Simulation summary

With HISS, we obtain for the (100) ordered In0.2Al0.8N surface (I-4) (film thickness 10.6 Å) an IP of 7.0 eV. Calculations on a sheet of Ge3S2I2 (C2/m) (1 layer) with DFT (r2SCAN) yield an electron band mass of 0.16 m0. With DFT-PBEsol, we obtain for Mn substituting for Rh in RuRhCo (P3m1) (1 in 9) a substitutional energy of 0.0 eV. With TASK, we obtain for Li4ZnN2 (C2/m) a theoretical bandgap of 1.9 eV. Calculations on a (0001) film of Co (about 15 Å thick, with Cu for the outermost Co) with hybrid DFT (HSE06) yield a theoretical bandgap of 0.0 eV. With DFT (LDA), we obtain for an I_Te center (next to 1 Bi and 5 Sn) in Sn4BiTe5 (I4/m) (site fraction 1/15) a N(E) within ~0.4 eV of EF of 0.436 states/eV per atom. Calculations on Be12Fe (I4/mmm) with MGGAC yield a N(E) within ~0.4 eV of EF of 0.176 states/eV per atom. Calculations on the (110) Ba2PoMnO6 surface (Fm-3m) (film thickness 5.8 Å) with vdW-DF-C09 (remark: not the ground state) yield a magnetic moment per atom of 0.3 Bohr magnetons per atom. With DFT-PBEsol, we obtain for the (110) surface of MnCo4Ga5 (P4/mmm) (4.0 Å film) a theoretical bandgap of 0.0 eV. Calculations on SrAuIn3 (Fmm2) with DFT-PBEsol yield a N(E) within ~0.4 eV of EF of 0.395 states/eV per atom. With BLYP, we obtain for Pd12SnBiAs2 (P2/m) (remark: doubtful: it includes the strain energy of another functional's geometry) a mixing enthalpy with respect to R-3m Pd6BiAs and R-3m Pd6SnAs of 4.878 meV/atom. In experiments on undoped Ba2ThCu2S5 (C2/m), the band gap is 1.86 eV (single crystal, single-crystal optical measurement). Calculations on a neutral S-on-Cu antisite in Ba2ThCu2S5 (C2/m) (30-atom cell) with hybrid DFT (HSE06) yield a theoretical largest spacing between adjacent energy levels near the Fermi level of 1.111 eV, a theoretical HOMO-LUMO energy gap ΔEHL of 0.534 eV, a net μ_spin per cell of 1 μ_B and a largest local magnetic moment (spin contribution) of 0.220 μ_B. Calculations on an In_Sb center in AuSb (Pnma) (site fraction 1/16) with BEEF-vdW (remark: doubtful: it includes the strain energy of another functional's geometry) yield a substitutional energy of -0.3 eV. With HISS+SOC, we obtain for the (010) ordered Mg0.2Cd0.2Zn0.6Te surface (Cm) (film thickness 8.8 Å) a theoretical bandgap of 2.8 eV. With MS-B86bl, we obtain for the (001) Sr4IrPd surface (C2/c) (film thickness 6.4 Å) a N(E) within ~0.2 eV of EF of 0.761 states/eV per atom. Calculations on the (001) Gd2SCl4 surface (C2/c) (film thickness 10.3 Å) with DFT (r2SCAN) yield a largest local magnetic moment (spin contribution) of 6.994 μ_B. Calculations on the (010) VAlO3 surface (P21/m) (film thickness 12.2 Å) with hybrid DFT (HSE06) (remark: not the ground state) yield an average nearest-neighbor distance of 1.814 Å, a film thickness (nucleus to nucleus) of 11.56 Å and a min. internuclear distance of 1.724 Å. Calculations on a Nb_Ta center in TaCoSi (Pnma) (site fraction 1/8) with DFT (r2SCAN) yield an a-axis lattice constant of 6.184 Å, a lattice parameter b of 3.632 Å, a lattice parameter c of 6.975 Å, a ⟨dNN⟩ (dopant site, 11-fold coordination) of 2.732 Å and a relative variation of the volume per atom of 0.140 %. Calculations on Y3ScAl4 (Im-3m) with DFT-PBEsol yield a bulk modulus B0 of 71 GPa. With DFT (r2SCAN), we obtain for the (110) surface of Cu2CdSiS2Se2 (Fmm2) (11.1 Å film) a conduction band minimum below the vacuum level of 4.8 eV. Calculations on Cd2SnPbAs2Sb2 (C2) with DFT-PBEsol yield an atomic volume of 32 Å^3/atom. With HSE03, we obtain for CaPtAuAl2 (P4/nmm) a N(E) within ~0.4 eV of EF of 0.448 states/eV per atom. Calculations on the (10-10) Mg6La2Ge3 surface (P-62m) (film thickness 21.3 Å) with hybrid DFT (HSE06) yield a work function φ of 3.7 eV. Calculations on ScBi2InO6 (R3) with MACE-MPA-0+D3(BJ) (machine-learned potential) yield a bulk modulus B0 of 107 GPa.